MgNiGe in No. 62 by r2SCAN meta-GGA -> average volume per atom 14.9 Å³/atom; vs observed: volume 15.25 Å³/atom (293 K, diffraction)
KCu₃Te₂ in No. 12, missing K atom by r2SCAN with HSE06 band edges -> (0/-) acceptor level above the valence band 0.03 eV, (0/-) acceptor level below the conduction band 1.33 eV
PrErH₂Cl₄ in No. 187, antisite Er on the Pr sublattice by r2SCAN+rVV10 with HSE06 band edges (remark: Its formation energy is below zero at every Fermi level, so either the crystal takes up this defect in bulk, or a competing phase that would limit it isn't listed) -> non-4f unpaired-electron count for net charge +1 1, non-4f unpaired-electron count for net charge 0 0.00
BaGa₂O₃S(010) surface in No. 44, 2 O termination above 2 Ga, from the bulk band edges by HSE06 hybrid DFT -> conduction band minimum below the vacuum level 3.25 eV
MgV₆O₁₅(100) surface in No. 8, O termination above O and O and, on the other side, O termination above Mg by r2SCAN meta-GGA -> surface energy γ̄ (mean of top and bottom surfaces) 0.56 J/m2, mean surface stress (f_xx + f_yy)/2 (tension positive) -1.0 N/m
rhombohedral lanthanum aluminate, Mg-Sr pair (Mg_Al–Sr_La) by HSE06 hybrid DFT -> defect magnetic moment μ in the q = 0 state 0 μB, defect magnetic moment μ in the q = -2 state 0 μB
Sc₅SiO₅(201̄) surface in No. 12, Sc termination above O by r2SCAN meta-GGA -> work function Φ 4.11 eV
tetragonal barium tungstate, H at an interstitial site by r2SCAN with HSE06 band edges -> (+/-) transition level above the valence band 4.11 eV, (+/-) transition level below the conduction band 2.21 eV
ScAg₂ in No. 139, single Ag ↔ Sc site swap, charge: 0 by r2SCAN meta-GGA -> formation energy of a close antisite pair 2.13 eV
MgAl₂Se₄ in No. 166, Al self-interstitial by r2SCAN+rVV10 with HSE06 band edges (remark: further charges may be stable) -> no. of unpaired e⁻ (charge +3) 0.00, no. of unpaired e⁻ (charge +2) 1, no. of unpaired e⁻ (charge +1) 0.00
distrontium iridium tetroxide(103) surface in No. 142, SrO (out of Sr₂IrO₂) termination above O, SrIrO (out of Sr₂IrO₂), O, O, Sr₂IrO₂, O, O, Sr₂IrO₂ and O by r2SCAN meta-GGA -> surface energy σ 1.29 J/m2
cubic zinc selenide, Hf substituting for Zn by r2SCAN with HSE06 band edges (remark: further charges may be stable) -> emission FWHM at room temperature for hole capture in charge state +1 0.29 eV
monoclinic ZrO2 in P21/c, Al on Zr's site next to Mg on Zr's site by HSE06 hybrid DFT -> binding energy for Al_Zr⁻ + Mg_Zr²⁻ → (Al_Zr–Mg_Zr)³⁻ (positive means attraction) -0.12 eV
YAM(201̄) surface in No. 14, Y₄Al₂O₉ termination above Y₄Al₂O₉ by r2SCAN meta-GGA -> height of occupied surface states above the valence-band maximum (VBM) 0.84 eV, E_CBM − E_SS (lowest unoccupied surface state) 0.60 eV, direction-averaged surface stress (tensile positive) 0.5 N/m
CsNaTe in No. 129, N substituting for Te by HSE06 hybrid DFT -> (2+/+) double donor level above the valence band 0.63 eV, (2+/+) double donor level below the conduction band 2.26 eV, (+/0) donor level above the valence band 1.17 eV, (+/0) donor level below the conduction band 1.72 eV, (0/-) acceptor level above the valence band 2.60 eV, (0/-) acceptor level below the conduction band 0.29 eV
Mo1.476Nb0.524C in P-31m, random alloy by r2SCAN meta-GGA -> ΔH_mix -24.8 meV/atom, enthalpic interaction parameter -0.192 eV per shared site, theoretical density 8.74 g cm⁻³, volume expansion relative to Vegard's rule -0.3 %
α-quartz SiO2 in P3221, As on Si's site next to a vacancy of O by PBE0 (remark: at or just beyond a band edge in HSE06) -> (-/2-) double acceptor level above the valence band 8.17 eV, (-/2-) double acceptor level below the conduction band 0.38 eV
Mg₂SnGeN₄ in No. 31, Ni substituting for Sn by HSE06 hybrid DFT -> (+/0) donor level above the valence band 0.18 eV, (+/0) donor level below the conduction band 2.55 eV, (0/-) acceptor level above the valence band 0.94 eV, (0/-) acceptor level below the conduction band 1.79 eV, (-/2-) double acceptor level above the valence band 2.65 eV, (-/2-) double acceptor level below the conduction band 0.09 eV
K-phase YSiO₂N in No. 15, missing Si atom, Wyckoff position 8f (0.22, 0.46, 0.12), at the chemical potential limit most favorable to the defect by r2SCAN with HSE06 band edges (remark: further charges may be stable; By its imaginary polar vibration the perfect crystal would distort at 0 K, and these numbers are for the undistorted form) -> defect formation energy at the valence band maximum (q = -4) 18.17 eV
wurtzite GaP in P63mc, (21-30) surface, ending in GaP over GaP, from the bulk band edges by HSE06 hybrid DFT -> conduction band minimum below the vacuum level 3.41 eV; vs observed: GaP (zincblende, F-43m): electron affinity 3.8 eV (298 K)
In₀.₅Sc₀.₅NbO₄ in No. 13, randomly mixed alloy by r2SCAN meta-GGA -> ΔH_mix 2.3 meV/atom, enthalpic interaction parameter 0.054 eV per shared site, theoretical density 5.52 g cm⁻³, volume expansion relative to Vegard's rule 0.0 %
TaIr2Ge2 in Pnnm, (100) surface, ending in Ge over Ir by r2SCAN meta-GGA -> work function Φ 4.75 eV
diamond-cubic silicon, Pt diffusing interstitially, net charge 0 by RPA+ on r2SCAN's orbitals -> three-dimensional diffusion barrier 0.29 eV
Bi₂WO₄(TeO₃)₂ in No. 15, Co substituting for Te by r2SCAN+rVV10 with HSE06 band edges (remark: further charges may be stable) -> emission FWHM at room temperature for hole capture in charge state -2 0.57 eV
β-PbO in Pbcm, O vacancy by DD-RSH-CAM (remark: further charges may be stable) -> (2+/0) transition level above the valence band 2.34 eV, (2+/0) transition level below the conduction band 1.04 eV
TiNb₃O₆(101̄1) surface in No. 148, O termination above O and Nb, from the bulk band edges by r2SCAN+U -> conduction band minimum below the vacuum level 3.87 eV
orthorhombic arsenic pentoxide, Mn substituting for As, on the 4a site, fractional coordinates 0.12, 0.03, 0.28 by r2SCAN with HSE06 band edges -> zero-phonon transition energy for electron capture by the q = +1 defect 2.40 eV, structural relaxation energy after a defect of charge +1 captures an electron 0.83 eV, mean phonon energy ħω for electron capture at q = +1 85 meV, lower bound on the Huang–Rhys factor S for electron capture in charge state +1 9.7, classical NMP barrier (e⁻ capture, initial charge state +1) 0.75 eV, emission peak energy for radiative electron capture in charge state +1 1.58 eV
Sr2MgRhO6 in I4/m, (101) surface, ending in half a plane of Mg over O by r2SCAN meta-GGA -> direction-averaged surface stress (tensile positive) -0.7 N/m
Ca₄Nb₂O₉ in No. 14, missing O atom, 4e (0.15, 0.67, 0.6) by r2SCAN with HSE06 band edges (remark: further charges may be stable; By its imaginary polar vibration the perfect crystal would distort at 0 K, and these numbers are for the undistorted form) -> no. of unpaired e⁻ (charge +2) 0.00, no. of unpaired e⁻ (charge +1) 1
Ge₂SiS₄ in No. 14, antisite S on the Ge sublattice, 4e site at (0.03, 0.17, 0.28), most favorable growth conditions for the defect by r2SCAN+rVV10 with HSE06 band edges -> formation energy with the Fermi level at midgap 1.73 eV
AgGaSiSe4 in I-4, F on Se's site by HSE06 hybrid DFT -> (+/-) transition level above the valence band 1.55 eV, (+/-) transition level below the conduction band 1.09 eV
bixbyite yttrium oxide, Ge diffusing interstitially, net charge 0 by r2SCAN meta-GGA -> three-dimensional migration energy 0.87 eV